Computed values

| Formula | Space group | Method | Remark | Slope of ω(P) for the highest-energy phonon [cm-1/GPa] | Grüneisen parameter of the highest-frequency mode | Smallest Gruneisen parameter of phonon modes at 50 cm-1 and above | Bulk modulus [GPa] | experimental value |
|---|---|---|---|---|---|---|---|---|
| copper oxide Cu₈O₇ | I-4m2 | r²SCAN | - | 5.7 | 1.06 | -0.5 | 126 | - |
| chromium iron phosphide CrFeP | Pnma | r²SCAN | - | 3.6 | 1.42 | 1.08 | 182 | - |
| Yb-Ga compound YbGa₄ | C2/m | r²SCAN | - | 6.0 | 1.52 | 1.28 | 66 | - |
| Cu₂ZnGeTe₄ | I-42m | r²SCAN+rVV10 | - | 5.0 | 1.25 | -1.8 | 57 | - |
| hexagonal CaAl₂O₄ | - | r²SCAN | - | 3.3 | 0.30 | -0.6 | 81 | - |
| copper zinc indium selenide CuZn₂InSe₄ | I-42m | r²SCAN | - | 5.6 | 1.60 | -1.3 | 63 | - |
| rubidium calcium iron arsenide RbCaFe₄As₄ | P4/mmm | r²SCAN | In frozen waves, with the same functional and other k-points, the mode nearest to the one at 94 cm⁻¹ lies at 105, so that frequency is doubtful | 4.5 | 0.76 | 0.58 | 46 | - |
| tetragonal Mo₂N | - | r²SCAN | - | 3.2 | 1.61 | 0.72 | 315 | Mo2N (phase not stated): bulk modulus 301 GPa |
| CrB-type WB | - | r²SCAN | - | 3.4 | 1.84 | 1.69 | 359 | WB (I41/amd): bulk modulus 381 GPa (powder, radial X-ray diffraction in a diamond anvil cell to 36 GPa) |
| Zn₂SnSiAs₄ | I-4 | r²SCAN | - | 6.9 | 1.26 | -1.1 | 69 | - |
| barium bismuth oxide Ba₃Bi₂O₆ | I4/mmm | r²SCAN | - | 4.3 | 0.58 | 0.54 | 78 | - |
| cesium selenide Cs₂Se₃ | Cmc2₁ | r²SCAN+rVV10 | - | -0.3 | -0.02 | -0.2 | 14 | - |